Within r2SCAN+SOC, PtRh2Zn (space group Cmmm) is found to have an atomic volume of 14.0 Å³ per atom.
Within MACE-MPA-0 (machine-learned potential), monoclinic nickel metavanadate (space group C2/m) is found to have an atomic volume of 13.5 Å³ per atom. In the lab, NiV2O6 (P-1) shows a volume of 10.88 Å³/atom (diffraction).
Within optB88-vdW, L21 MgNi2Sb is found to have an atomic volume of 14.8 Å³ per atom. Experimentally, it has a volume of 13.84 Å³/atom (diffraction).
Within HSE, orthorhombic Cu2HgSnSe2Te2 (space group Fmm2) (under uniaxial strain of -0.5% in the [010] direction) is found to have an atomic volume of 27.6 Å³ per atom.
tetragonal CaZnAl6 (space group P4/mmm) was studied in vdW-DF-cx, where its atomic volume equals 19.7 Å³ per atom.
Within HSE, RbLiWO4 (space group I-4) (-1.2% uniaxial strain along [001]) is found to have an atomic volume of 19.1 Å³ per atom.
Within GGA-PBEsol, cubic antiperovskite Fe3ZnC is found to have an atomic volume of 10.3 Å³ per atom.
Within vdW-DF3-opt1, orthorhombic Sc2AgGa3 (space group Pmm2) is found to have an atomic volume of 17.6 Å³ per atom.